Simulation summary

## beta′-TaRu, biaxial ε∥ = +0.5%, (100) plane
r2SCAN meta-GGA results
volume: 15.9 Å³/atom
experiment: unstrained TaRu (P4/mmm): volume = 15.37 Å³/atom (diffraction)

## Co₂AlSn₂ (P3̄m1)
DFT (PBEsol) results
volume: 15.7 Å³/atom

## In₈Ga₂AsPSb₈ (C222)
DFT (PBEsol) results
volume: 31.7 Å³/atom

## Cd₆S₂SeTe₃ (P3m1), uniaxial strain ε = -1% along [0001]
r2SCAN meta-GGA results
volume: 30.7 Å³/atom

## Ag2HgSiSe4 (Pmn21)
r2SCAN meta-GGA results
volume: 25.8 Å³/atom

## Mn₃Cu (Pmmn), uniaxial strain ε = -0.75% along [001]
MACE-MPA-0 (machine-learned potential) results
volume: 11.9 Å³/atom

## TaTiCo₆ (Pmm2), biaxial ε∥ = +1%, (001) plane
EAM (force field) results
volume: 12.5 Å³/atom

## Fe₄GaAl₅ (P4/mmm), ferromagnetic (110) sheets with alternating magnetization
DFT (PBEsol) results
volume: 12.2 Å³/atom

## Cu₄PdSn (C2)
HSE12s results
volume: 14.2 Å³/atom

## NbTa3C2 (C2/m)
DFT (PBEsol) results
volume: 13.7 Å³/atom

## Mn₄GaIn (Cmmm)
DFT (PBEsol) results
volume: 12.5 Å³/atom

## D022-type Ni₃Al
optB86b-vdW results
volume: 11.2 Å³/atom

## TiMo₂Cu (P4mm)
MS-B86bl results
volume: 14.8 Å³/atom

## Tl₃AgH₄ (Imm2)
r2SCAN meta-GGA results
volume: 17.8 Å³/atom

## Sn₇Si₅ (Pm)
SCAN results
volume: 27.9 Å³/atom

## PtNi₆Au (P4/mmm)
DFT (PBEsol) results
volume: 11.9 Å³/atom